DFT results

CoMnAs (Pnma, No. 62)
functional: DFT (r2SCAN)
net magnetization: 1.03 μB/atom

CaHfSe3 (Pnma)
functional: DFT (r2SCAN)
net magnetization: 0.00 μB/atom

Li11RhGa4 (P-43m)
functional: DFT (r2SCAN)
net magnetization: 0.00 μB/atom

Y2O2Se (I4/mmm, No. 139)
functional: r2SCAN+rVV10
net magnetization: 0.00 μB/atom

AgGaO2 (Pna21)
functional: DFT (r2SCAN)
net magnetization: 0.00 μB/atom

AlCo7 (P-6m2, No. 187)
functional: DFT (r2SCAN)
net magnetization: 1.45 μB/atom

NiCu3O6 (Ibca, No. 73)
functional: r2SCAN+U
net magnetization: 0.09 μB/atom

Ga2TeF4 (Pc, No. 7)
functional: r2SCAN+rVV10
net magnetization: 0.00 μB/atom

CsCl-type CoSc
functional: DFT (r2SCAN)
net magnetization: 0.00 μB/atom

CaInO5As (P-1, No. 2)
functional: r2SCAN+U+rVV10
net magnetization: 0.00 μB/atom

MoTi2CuO6 (R3, No. 146)
functional: r2SCAN+U
net magnetization: 0.00 μB/atom

VNb10TiCr2O8 (P4/mmm, No. 123)
functional: DFT (r2SCAN)
net magnetization: 0.21 μB/atom

Fe3Sn (Pm-3m)
functional: DFT (r2SCAN)
net magnetization: 1.98 μB/atom
experimental value: Fe3Sn (P63/mmc): saturation moment per atom 1.7 μB (single crystal, 2 K, SQUID magnetometry)

W4Mo (I4/m)
functional: DFT (r2SCAN)
net magnetization: 0.00 μB/atom

VRb2I4Cl2 (C2/m, No. 12)
functional: r2SCAN+U+rVV10
remark: the magnetic order is undecided
net magnetization: 0.00 μB/atom

SrAlO2F (C2221)
functional: DFT (r2SCAN)
net magnetization: 0.00 μB/atom

HfZnN (P3, No. 143)
functional: DFT (r2SCAN)
net magnetization: 0.00 μB/atom

Sn6Ag3As (Pm, No. 6)
functional: DFT (r2SCAN)
net magnetization: 0.00 μB/atom

LaAg3SnO5 (P-1)
functional: r2SCAN+rVV10
net magnetization: 0.00 μB/atom

RuAu2O6 (P-1, No. 2)
functional: r2SCAN+rVV10
net magnetization: 0.00 μB/atom

Re2K4OCl10 (I4/mmm, No. 139)
functional: r2SCAN+rVV10
net magnetization: 0.00 μB/atom

SiTeO5 (I-4, No. 82)
functional: r2SCAN+rVV10
net magnetization: 0.00 μB/atom

Fe3O4 (C2/m)
functional: r2SCAN+U
net magnetization: 0.00 μB/atom
experimental value: Fe3O4 (magnetite, Fd-3m): saturation moment per atom 0.583 μB (saturation moment per formula unit)

FeCo2CuO5 (P21/m, No. 11)
functional: r2SCAN+U
net magnetization: 0.00 μB/atom

TiTl4O4 (P21/c, No. 14)
functional: DFT (r2SCAN)
net magnetization: 0.00 μB/atom

ScWAs3 (Pnma)
functional: r2SCAN+rVV10
net magnetization: 0.00 μB/atom

V13BaO18 (R-3, No. 148)
functional: hybrid DFT (HSE06)
net magnetization: 0.00 μB/atom

Pb2PoS (R-3m, No. 166)
functional: DFT (r2SCAN)
net magnetization: 0.00 μB/atom

Pd8V3Ti (Pmmm, No. 47)
functional: DFT (r2SCAN)
net magnetization: 0.00 μB/atom

Al2CuLiTe4 (I-4, No. 82)
functional: r2SCAN+rVV10
net magnetization: 0.00 μB/atom

Pd2Ni3 (R-3m, No. 166)
functional: DFT (r2SCAN)
net magnetization: 0.62 μB/atom

Sr2Mg3O5 (Immm)
functional: DFT (r2SCAN)
net magnetization: 0.00 μB/atom